{"formula": "Cu4Mg2SiGeS6Se2", "sg": "Cm, no. 8", "case": "at 5 GPa", "xc": "r²SCAN", "unit-cell parameter a [angstrom]": 10.22, "lattice parameter b [angstrom]": 7.619, "unit cell dimension c [angstrom]": 7.621, "mass per unit volume [g/cm³]": 4.216, "nearest-neighbor distance averaged over all atoms [angstrom]": 2.232, "shortest center-to-vertex distance in the Mg coordination polyhedron [angstrom]": 2.398}
{"formula": "CdHgSe2", "sg": "P4/mmm", "case": "at 1.5 GPa", "xc": "r²SCAN", "unit-cell parameter a [angstrom]": 3.991, "unit cell dimension c [angstrom]": 17.31, "mass per unit volume [g/cm³]": 8.508, "nearest-neighbor distance averaged over all atoms [angstrom]": 2.819, "shortest center-to-vertex distance in the Cd coordination polyhedron [angstrom]": 2.810, "maximum first-shell bond length around cadmium [angstrom]": 2.834}
{"formula": "NbV2CrN4", "sg": "I-4m2, no. 119", "xc": "PET-OMat-S (machine-learned potential)", "mean atomic volume [Å³ per atom]": 9}
{"formula": "VCo2Ge", "sg": "Fm-3m", "xc": "HSE", "calculated band gap [eV]": 0.0}
{"formula": "ZnMgO2", "sg": "I-42d, no. 122", "case": "+1.5% biaxial (001) strain at constant perpendicular cell length", "xc": "LDA", "conduction-band effective mass [m_e]": 0.27}
{"formula": "GaAlCa2N2", "sg": "Pmma, no. 51", "xc": "r²SCAN", "mass per unit volume [g/cm³]": 3.546, "nearest-neighbor distance averaged over all atoms [angstrom]": 2.027}
{"formula": "Ta2SiC", "sg": "P63/mmc", "xc": "GGA-PBEsol", "mean atomic volume [Å³ per atom]": 14}
{"formula": "C6H2B2Cl2O4", "sg": "P-1, no. 2", "xc": "rVV10", "remark": "doubtful: two programs disagree under rVV10", "conduction-band effective mass [m_e]": 2.24}
{"formula": "Y2CBrCl", "sg": "Cm, no. 8", "case": "R3m ordered phase", "xc": "vdW-DF2", "remark": "doubtful: it includes the strain energy of another functional's geometry", "total-energy difference E − E(ordered P1) [meV/atom]": 2.080}
{"formula": "AlMn3B4", "sg": "Pmmm, no. 47", "case": "(001) biaxial strain, ε = +1%", "xc": "r2SCAN+rVV10", "density of states within about 0.2 eV of the Fermi energy [states/eV per atom]": 0.528, "spin polarization P close to the Fermi level [%]": -48.20, "maximum site-projected spin moment [μ_B]": 2.548}
{"formula": "Bi2Sr3Se6", "sg": "R-3m, no. 166", "case": "[1-100] axis strained uniaxially by -2.4%", "xc": "r2SCAN+D3(BJ)", "mean atomic volume [Å³ per atom]": 29}
{"formula": "post-perovskite iron sesquioxide", "sg": "Cmcm, no. 63", "case": "(001) biaxial strain, ε = -0.8%", "xc": "r²SCAN", "mean atomic volume [Å³ per atom]": 10, "measured": "unstrained Fe2O3 (R-3c): volume = 10.04 Å³/atom (diffraction)"}
{"formula": "BaNiF6", "sg": "R-3m", "case": "+1.5% biaxial strain in the (0001) plane", "xc": "SevenNet-l3i5 (machine-learned potential)", "E_strained − E_unstrained [meV/atom]": 1.724, "average in-plane stress (tensile positive) [GPa]": 1.241}
{"formula": "Nb2Sn3Se10", "sg": "C2/m", "xc": "HISS", "calculated band gap [eV]": 0.4}
{"formula": "Ge4Si5C3", "sg": "Cm, no. 8", "case": "at 4 GPa", "xc": "GFN1-xTB (tight binding)", "mean atomic volume [Å³ per atom]": 19}
{"formula": "Cd6Si2NF", "sg": "Fm-3m, no. 225", "xc": "HSE", "calculated band gap [eV]": 0.0}
{"formula": "C2H6Zn", "sg": "P2_1/c, no. 14", "case": "at 1 GPa", "xc": "r2SCAN+D3(BJ)", "remark": "doubtful", "hole eff. mass (directional harmonic avg.) [m_e]": 2.029}
{"formula": "brownmillerite In2Sr2O5", "sg": "Ima2, no. 46", "case": "(100) biaxial strain, ε = +0.8%", "xc": "r²SCAN", "remark": "doubtful", "hole eff. mass (directional harmonic avg.) [m_e]": 0.764}
{"formula": "Co2MnB4", "sg": "Immm, no. 71", "xc": "HISS", "density of states within about 0.2 eV of the Fermi energy [states/eV per atom]": 0.172, "spin polarization P close to the Fermi level [%]": 1.33, "maximum site-projected spin moment [μ_B]": 3.156}
{"formula": "BaCsP", "sg": "P4/nmm, no. 129", "xc": "HSE", "mean atomic volume [Å³ per atom]": 43}
{"formula": "AlInN2", "sg": "Pca2_1, no. 29", "xc": "PBE0", "calculated Eg^dir [eV]": 3.402, "measured": "Al0.5In0.5N (alloy, wurtzite, P63mc): optical gap = 2.56 eV (film, sputtered on sapphire, degenerate n-type 10^20-10^21 cm-3, Burstein-Moss shifted)"}
{"formula": "V2Ag2MgBaO8", "sg": "P-3, no. 147", "case": "[0001] axis strained by +1.6%, remaining dimensions unchanged", "xc": "HSE", "calculated band gap [eV]": 4.3}
{"formula": "PbS (lead sulphide)", "sg": "R3m, no. 160", "xc": "GGA-PBEsol", "hole eff. mass (directional harmonic avg.) [m_e]": 0.604, "measured": "PbS (Fm-3m): hole mass = 0.1 m_e (approximate)"}
{"formula": "Ni2Ru3La", "sg": "P6/mmm, no. 191", "xc": "MACE-MPA-0 (machine-learned potential)", "lowest ω_opt(Γ) (< 0 if imaginary) [cm^-1]": -52.05}